Computed values

| Crystal | Space group | System | experimental value | Functional | Mean atomic volume [Å³/atom] |
|---|---|---|---|---|---|
| wurtzite-derived Mg$_2$SbN$_3$ | - | - | - | r2SCAN | 13 |
| KCuZrS$_3$ | Cmcm, no. 63 | - | - | r²SCAN+rVV10 | 21 |
| Gd$_{24}$Ga$_7$BO$_{48}$ | Cm, no. 8 | - | - | r2SCAN | 14 |
| V$_2$MnSi$_6$ | C222, no. 21 | - | - | r2SCAN | 12 |
| weberite (Na$_2$MgAlF$_7$) | - | - | volume = 11.72 Å³/atom (diffraction) | r²SCAN+rVV10 | 11 |
| cubic perovskite calcium hafnium oxide | Pm$\bar{3}$m, no. 221 | - | - | r²SCAN+rVV10 | 14 |
| Ca3NiTi8F40 | Cm | - | - | PBE0 | 16 |
| Fe$_3$Ni$_{13}$ | P$\bar{6}$m2, no. 187 | - | - | r2SCAN | 11 |
| LaMg$_4$Al$_2$ | Cmmm, no. 65 | - | - | r2SCAN | 24 |
| Hf$_3$AlC | Cmcm, no. 63 | - | - | r2SCAN | 17 |
| La$_3$As$_2$Se | Immm, no. 71 | - | - | r2SCAN | 29 |
| SrGeO3 | P-1 | - | SrGeO3 (C2/c): volume = 15.91 Å³/atom (293 K, diffraction) | r2SCAN | 15 |
| Ba$_2$Ca$_2$Bi$_2$S | I4/mmm, no. 139 | - | - | r²SCAN+rVV10 | 36 |
| Pr12Ni6Ge | Im-3 | - | - | r2SCAN | 27 |
| AgIn5Te8 | P-42m | - | - | r²SCAN+rVV10 | 35 |
| VSbO4 | Pbcn | - | - | r²SCAN+rVV10 | 13 |
| ordered Ga$_{0.5}$Al$_{0.5}$Sb | R3m, no. 160 | - | - | PBEsol | 29 |
| tellurium | Pm$\bar{3}$m, no. 221 | without spin polarization | Te (P3221): volume = 33.77 Å³/atom (diffraction) | r²SCAN+D4 | 32 |
| SbPO2F6 | P-1 | - | - | r²SCAN+rVV10 | 14 |
| La$_3$AgSnSe$_7$ | P6$_3$, no. 173 | - | - | HSE06 | 27 |
| CoOs2B2 | P4/mbm | - | - | r2SCAN | 10 |
| CuPdS$_2$ | Pmna, no. 53 | - | - | r2SCAN | 18 |
| W3Ru5B2 | P4/mbm | - | - | r2SCAN | 13 |
| YNiSi3 | Cmmm | - | YNiSi3 (Amm2): volume = 16.59 Å³/atom (diffraction) | r2SCAN | 16 |